{"formula": "hexagonal ordered Rb0.5K0.5Te", "sg": "P6_3/mmc", "xc": "HSE06", "computed band gap [eV]": 1.46}
{"formula": "Li3Be2I7", "sg": "Cmce", "xc": "HSE06", "computed band gap [eV]": 4.38}
{"formula": "tetragonal AgClF2Rb", "sg": "I4/mcm", "xc": "r2SCAN+rVV10", "computed band gap [eV]": 0.00}
{"formula": "orthorhombic BiF7RbSb", "sg": "Pmn2_1", "xc": "HSE06", "computed band gap [eV]": 5.27}
{"formula": "rhombohedral H3KSi", "sg": "R3m", "xc": "HSE06", "computed band gap [eV]": 3.50}
{"formula": "monoclinic AlI4Li", "sg": "Pc", "xc": "HSE06", "computed band gap [eV]": 4.53}
{"formula": "hexagonal Bi3Pt2", "sg": "P6_3/mmc", "xc": "r2SCAN+rVV10", "computed band gap [eV]": 0.00}
{"formula": "rhombohedral LuTe2Tl", "sg": "R-3m", "xc": "r2SCAN+rVV10", "computed band gap [eV]": 0.76}
{"formula": "cubic PbTh", "sg": "Fm-3m", "xc": "r2SCAN+rVV10", "computed band gap [eV]": 0.00}
{"formula": "beta-Ga2Se3", "xc": "HSE06", "computed band gap [eV]": 1.94, "experimental value": "band gap 2.04 eV (β, 77 K, indirect, electroabsorption)"}
{"formula": "monoclinic O4Y2", "sg": "C2/m", "xc": "HSE06", "computed band gap [eV]": 5.66}
{"formula": "CaTb4Si3O13", "sg": "P63", "xc": "r2SCAN", "remark": "4f levels left out", "computed band gap [eV]": 5.45}
{"formula": "Cs2MgH4", "sg": "Pnma", "xc": "r2SCAN+rVV10", "computed band gap [eV]": 4.23}
{"formula": "rhombohedral O3Rb2Sn2", "sg": "R-3m", "xc": "DD-r2SCANH with spin-orbit coupling", "computed band gap [eV]": 2.23}
{"formula": "monoclinic Ag2I6Pd", "sg": "C2/m", "xc": "HSE06", "computed band gap [eV]": 1.09}
{"formula": "CaMg2Sb2", "sg": "P-3m1", "xc": "HSE06", "computed band gap [eV]": 1.32}
{"formula": "monoclinic F7HK3NbO", "sg": "C2/c", "xc": "HSE06", "computed band gap [eV]": 6.31}
{"formula": "rhombohedral CI2Sc2", "sg": "R-3m", "xc": "r2SCAN+rVV10", "computed band gap [eV]": 0.39}
{"formula": "BiThO2(IO4)", "sg": "Pc", "xc": "r2SCAN+D4", "computed band gap [eV]": 2.30}
{"formula": "tetragonal PbTa", "sg": "P4/mmm", "xc": "r2SCAN+rVV10", "computed band gap [eV]": 0.00}
{"formula": "orthorhombic CaGaLaO4", "sg": "Cmc2_1", "xc": "HSE06", "computed band gap [eV]": 5.43}
{"formula": "Ba3SrTa2O9", "sg": "P-3m1", "xc": "r2SCAN+rVV10", "computed band gap [eV]": 3.95}
{"formula": "brannerite-type ZnV2O6", "sg": "C2/m", "xc": "r2SCAN+rVV10", "computed band gap [eV]": 2.49, "experimental value": "band gap 2.09 eV (powder, diffuse reflectance)"}
{"formula": "orthorhombic GeNbPt", "sg": "Pnma", "xc": "PBEsol", "computed band gap [eV]": 0.00, "experimental value": "band gap 0 eV (metallic, no gap)"}